Calculated properties

Crystal, Symmetry, System, Theory, Enthalpy of formation [eV/atom], experiment
Gd₃GaO₆, "Cmc2₁, no. 36", -, DFT-HSE06, -3.19, -
RbC₂O₂, "C2/m, no. 12", -, DFT-r2SCAN, -1.11, -
TlBSe₂, "C2/m, no. 12", -, DFT-PBE, -0.23, -
KBrF4, I4/mcm, -, r2SCAN+rVV10, -1.78, formation enthalpy = -967.4 kJ/mol (quoted from Shagalov's 2010 dissertation)
Cs₄BiSbCl₁₂, "R3̄m, no. 166", -, r2SCAN+rVV10, -1.70, -
RuO₂, "P4₂/mnm, no. 136", ISPIN = 1, DFT-r2SCAN, -1.18, "RuO2 (P42/mnm): formation enthalpy = -72.8 kcal/mol, or -1.05 eV/atom (298 K)"
MgIrBi, "F4̄3m, no. 216", -, DFT-r2SCAN, -0.19, -
3R-YCuO₂, -, -, DFT-PBEsol, -2.41, -